DFT results

LDA run on MnPt₂Sb in Fm-3m (remark: doubtful: it includes the strain energy of another functional's geometry) finished: formation energy = 0.0 eV/atom
PBEsol run on Ni5TlP in P4/mmm finished: volume = 12 Å³/atom
LAK run on Ba₂ZrS₂Te₂ in I4/mmm finished: electron effective mass = 0.32 m_e
r2SCAN+rVV10 run on NbRu₅PtAl₅ in I-4m2 finished: density of states within about 0.4 eV of the Fermi level = 0.374 states/eV per atom
PET-OMat-S+D3(BJ) (machine-learned potential) run on Hf₃PtS₂Se₆ in P2/m, uniaxially strained by -1% along [010] finished: volume = 23 Å³/atom
r2SCAN run on Si₄GeSn₃ in P3m1, (0001) biaxial strain, ε_∥ = +1.6%, ε_⊥ = 0 finished: mean distance to the nearest neighbour = 2.531 Å, shortest distance from Ge to its first shell of neighbours = 2.548 Å, longest distance from Ge to its first shell of neighbours = 2.688 Å
r2SCAN+rVV10 run on Cu₃AuSn₆ in R-3m finished: density of states within about 0.2 eV of the Fermi level = 0.383 states/eV per atom
MACE-MPA-0 (machine-learned potential) run on In₂CoNiSn₂ in R3m finished: lowest optical phonon at the zone centre (negative if imaginary) = 73.07 cm⁻¹
PBEsol run on Sr2SiPtO6 in I4/m finished: computed band gap = 0.5 eV
N12 run on K₂PbMnV₂O₈ in P-3m1 (remark: doubtful) finished: hole mass (harmonic mean over directions) = 6.851 m_e
PBEsol run on GaGeP in P3m1 finished: longitudinal speed of sound in a polycrystal = 5.669 km/s, transverse speed of sound in a polycrystal = 3.367 km/s, elastic Debye temperature = 402.3 K
PBEsol run on TaMo₃Ru₁₀Co₂ in I4/mmm, under 5 GPa finished: density of states within about 0.4 eV of the Fermi level = 0.962 states/eV per atom
MACE-MPA-0 (machine-learned potential) run on AlB2-type CrB₂, +1% (0001) biaxial strain finished: volume = 8 Å³/atom [measured: unstrained CrB2 (P6/mmm): volume 7.82 Å³/atom (diffraction)]
PET-OMat-S (machine-learned potential) run on MnPtPd₂ in P4/mmm finished: bulk modulus = 153 GPa
r2SCAN run on Co₄Ga in I4/m, FM spin arrangement (remark: doubtful) finished: volume = 11 Å³/atom
GLLB-SC run on InAlSe2 in I-42d, at 1 GPa finished: electron effective mass = 0.36 m_e
r2SCAN run on RbAgSiH6 in P312 finished: electron effective mass = 0.38 m_e
PET-OMat-S (machine-learned potential) run on PtCo₅ in P-62m finished: elastic constant C44 = 79.46 GPa, Poisson's ratio (Hill average) = 0.251, longitudinal speed of sound in a polycrystal = 4.817 km/s, transverse speed of sound in a polycrystal = 2.777 km/s, elastic Debye temperature = 404.2 K
r2SCAN run on Ni₄B₃ in Pnma, under 3 GPa finished: density of states within about 0.4 eV of the Fermi level = 0.322 states/eV per atom
LDA run on LaAgPb in P6₃mc (remark: doubtful: it includes the strain energy of another functional's geometry) finished: formation energy = -0.5 eV/atom
LDA run on Co₂Ag₃Cu₃ in Amm2 finished: computed band gap = 0.0 eV
rSCAN run on RuSn₂ in I4/mcm, -2.4% axial strain along [100] at fixed cross-section finished: computed band gap = 0.0 eV
r2SCAN run on T′-La2CuO4 in I4/mmm, +5.4% shear strain between [001] and [110] finished: reflectance at 589 nm = 7.578 %, refractive index at 589 nm = 1.712, extinction coefficient at 589 nm = 0.233, refractive index at 193 nm = 2.394, extinction coefficient at 193 nm = 1.003
r2SCAN run on RuPtCu₂Al₂ in Fmm2, in the RuCoCu₂Al₂ lattice finished: density of states within about 0.2 eV of the Fermi level = 0.706 states/eV per atom